First-principles data

- YNiIn (P6$_3$/mmc, hexagonal): PET-OMat-S (machine-learned potential) formation energy -0.44 eV/atom
- C$_{14}$H$_4$S$_{12}$ (P-1, triclinic): r2SCAN+D3(BJ) a-axis lattice constant 6.168 Å, unit-cell parameter b 6.378 Å, length of lattice vector c 12.16 Å, ρ 2.035 g/cc, mean NN distance 1.437 Å, shortest H–X distance (X in the first shell) 1.083 Å
- K2YBiS4 (P2/m): DFT-r2SCAN Debye temperature from elastic constants 296.0 K
- Mo$_3$InO$_9$ (P6mm, hexagonal), uniaxially strained by +2.4% along [0001]: DFT-PBEsol magnetization M 0.06 μB/atom
- MnC18N5H16O4 (P-1, no. 2), [001] axis strained uniaxially by +4.5%: r2SCAN+rVV10 magnetization M 0.09 μB/atom
- GaCoF$_6$ (R-3, rhombohedral), uniaxially strained by +0.75% along [0001]: DFT-r2SCAN mean atomic volume 11.6 Å³ per atom
- ZrFe$_2$Sn (Fm-3m, cubic): DFT-PBEsol formation energy -0.32 eV/atom
- Li$_2$HgSiSe$_4$ (Aem2, orthorhombic): DFT-HSE06 ρ 4.746 g/cc, mean NN distance 2.383 Å, a-axis lattice constant 8.383 Å, unit-cell parameter b 8.413 Å, length of lattice vector c 11.08 Å
- Ba$_2$SO (Pmma, orthorhombic): DFT-r2SCAN formation energy -2.47 eV/atom
- Co4Ni3 (Cm): PET-OMat-S (machine-learned potential) lowest q = 0 optical phonon frequency ν$_{opt}$ (minus sign if imaginary) 156.8 cm⁻¹
- TiIrCu$_4$ (F-43m, cubic), (001)-plane biaxial strain: +1.2%: DFT-PBEsol DOS within ~0.2 eV of E$_F$ 0.795 states/eV per atom, elastic strain energy 3.690 meV/atom, avg. in-plane stress (+ = tension) 3.923 GPa
- φ-AgIn$_2$ (I4/mcm, tetragonal), uniaxially strained by +0.75% along [001]: DFT-r2SCAN mean atomic volume 22.5 Å³ per atom; vs experiment: unstrained AgIn2 (I4/mcm): volume = 22.17 Å³/atom (diffraction)